DFT results

compound; symmetry; case; method; remark; result; lab value
SrBiSi₂; P4/mmm, no. 123; at 0.5 GPa; PBE+SOC; -; cell volume per atom 25.1 A^3/atom; -
MgAg₂Sc; Fm3̄m, no. 225; -; vdW-DF-C09; -; "elastic stiffness coefficient c44 52.81 GPa; Poisson's ratio νH in the Hill approximation 0.322; aggregate compressional wave velocity VP 4.574 km/s; polycrystalline transverse sound velocity 2.345 km/s; Debye temperature from elastic constants 295.9 K"; -
Mg4ZnO5; I4/mmm; -; PBEsol; doubtful: it includes the strain energy of another functional's geometry; E_f -2.54 eV per atom; -
Pb2HfTiO6; P4mm; -; PBE; -; directionally averaged hole effective mass (harmonic mean) 0.540 m₀; -
ordered MoS₀.₅Se₁.₅; P3m1, no. 156; +2% biaxial strain in the (0001) plane; rev-vdW-DF2; -; "a 3.333 Å; lattice parameter c 12.73 Å; ρ 6.251 g/cm³; mean nearest-neighbour distance 2.512 Å; shortest bond length from Mo to its first coordination sphere 2.441 Å; largest Mo–ligand distance in the first coordination shell 2.555 Å"; -
ScAgO3; P63cm; at 8 GPa; PBE; -; cell volume per atom 12.0 A^3/atom; -
ScInN2; Pmm2; +1.5% biaxial strain in the (001) plane, other dimensions held; MACE-MPA-0 (machine-learned potential); -; "elastic strain energy 7.130 meV atom⁻¹; direction-averaged in-plane stress σip (positive for tension) 6.012 GPa"; -
TiMoAl6; C2/m; -; r²SCAN; -; E_f -0.41 eV per atom; -
Ca₂SnTiO₆; P4/mmm, no. 123; -; SevenNet-0 (machine-learned potential); -; lowest q = 0 optical phonon frequency ν_opt (minus sign if imaginary) -172.4 cm^-1; -
WFeB; Pnma; -; PBE; -; cell volume per atom 10.4 A^3/atom; -
PdSn₄; Ccce, no. 68; -2.25% biaxial strain in the (100) plane; PBE; -; "density of states within about 0.2 eV of the Fermi energy 0.347 states/eV per atom; elastic strain energy 8.042 meV atom⁻¹; direction-averaged in-plane stress σip (positive for tension) -2.342 GPa"; -
TlAlO₂; Fd3̄m, no. 227; -; GLLB-SC; -; calculated direct gap Eg,dir 4.942 eV; -
ordered Hf₀.₅Zr₀.₅TiMoN₃; Pm, no. 6; +2% biaxial strain in the (001) plane; PBE; -; cell volume per atom 10.9 A^3/atom; -
ordered In₀.₅Al₁.₅BN₃; P3m1, no. 156; -; PBE; -; directionally averaged hole effective mass (harmonic mean) 0.731 m₀; -
Hf₂ZrMoN₄; P6̄m2, no. 187; P-6m2 order with 14% unlike pairs; PBE; -; density of states within about 0.4 eV of the Fermi energy 0.422 states/eV per atom; -
fluorite CaF₂; -; -; PBEsol; -; electron effective mass m* 0.55 m₀; -
Co2NiSi6; I4/mmm; -; PET-OMAD-S (machine-learned potential); -; cell volume per atom 12.6 A^3/atom; -
cubic WO₃; -; -0.75% biaxial strain in the (110) plane; rVV10; -; lowest q = 0 optical phonon frequency ν_opt (minus sign if imaginary) -263.6 cm^-1; -
wurtzite ZnO; P63mc; -; PBEsol; -; cell volume per atom 11.8 A^3/atom; volume 11.80 Å³/atom (diffraction)
cubic perovskite CaHfO₃; -; -; r²SCAN; -; "ρ 6.508 g/cm³; mean nearest-neighbour distance 2.210 Å; a 4.082 Å; average Hf-site bond length (6 nearest neighbors) 2.041 Å"; -
K₂OsCl₄Br₂; Imm2, no. 44; at 2 GPa; PBEsol; -; "a 6.839 Å; unit-cell edge length b 9.479 Å; lattice parameter c 6.796 Å; ρ 4.297 g/cm³; mean nearest-neighbour distance 2.582 Å; shortest bond length from Os to its first coordination sphere 2.313 Å"; -
B2Nb2SO7; Cm; -2% biaxial strain in the (010) plane; PBE0@PBE; -; calculated energy gap 3.18 eV; -
K₃P; P6₃/mmc, no. 194; +3.6% shear strain between [1-100] and [0001]; PBE; -; "elastic strain energy 0.754 meV atom⁻¹; tangential stress 0.187 GPa"; -
ordered In₀.₇₅Ga₀.₂₅P₀.₂₅As₀.₇₅; Pm, no. 6; +2.4% biaxial strain in the (100) plane; PET-MAD-S 1.6+D3(BJ) (machine-learned potential); -; cell volume per atom 26.4 A^3/atom; -